{"compound": "tetragonal AlInB2P4", "space_group": "I-42m", "method": "DFT-HSE06", "volume [Å³/atom]": 16.6}
{"compound": "rhombohedral SnLa2Br2", "space_group": "R-3m", "system": "+1% biaxial strain in the (0001) plane", "method": "DFT (LDA)", "calculated electronic band gap [eV]": 0.27}
{"compound": "CuPbSeF", "space_group": "P4/nmm", "method": "DFT-r2SCAN", "second-order elastic constant C13 [GPa]": 57.96, "second-order elastic constant C33 [GPa]": 81.48, "second-order elastic constant C44 [GPa]": 21.42, "ν_VRH": 0.360, "longitudinal wave velocity of the polycrystalline aggregate [km/s]": 3.465, "transverse sound velocity v_t of the polycrystalline aggregate [km/s]": 1.622}
{"compound": "rhombohedral Zn3Hg2SSe4", "space_group": "R3m", "method": "DFT-r2SCAN", "formation energy per atom [eV atom⁻¹]": -0.58}
{"compound": "Cr3NbHf2N6", "space_group": "P3m1", "system": "at 5 GPa", "method": "rMGGAC", "magnetic moment per atom [μ_B/atom]": 0.61}
{"compound": "orthorhombic SnSi4Ge5", "space_group": "Imm2", "method": "GFN1-xTB (tight binding)", "remark": "doubtful: the gap is so narrow that the bands may be crossed or inverted", "calculated direct gap E_g,dir [eV]": 0.286}
{"compound": "orthorhombic C18Br6", "space_group": "Fdd2", "system": "at 4.5 GPa", "method": "HSE06+D3(BJ)", "volume [Å³/atom]": 15.7, "experimental value": "C18Br6 (Fdd2) at ambient pressure: volume 19.28 Å³/atom (150 K, diffraction)"}
{"compound": "monoclinic HgAg4Ge2Te7", "space_group": "Cc", "method": "GW (G0W0 from r2SCAN)", "calculated electronic band gap [eV]": 0.56}
{"compound": "orthorhombic NbMgO3", "space_group": "Cmcm", "method": "DFT-r2SCAN", "volume [Å³/atom]": 15.3}
{"compound": "cubic Ni4VY", "space_group": "F-43m", "method": "rMS-RPBEl", "remark": "not the ground state", "volume [Å³/atom]": 13.8}
{"compound": "rhombohedral CrRu3N4", "space_group": "R-3m", "system": "on the lattice of Ti3CrN4", "method": "DFT-PBEsol", "remark": "doubtful", "DOS within ~0.2 eV of E_F [states/eV per atom]": 0.870, "largest on-site spin moment [Bohr magnetons]": 2.071}
{"compound": "orthorhombic SnO", "space_group": "Cmce", "system": "at 2 GPa", "method": "GLLB-SC", "harmonic mean of the directional hole effective masses [m₀]": 0.879}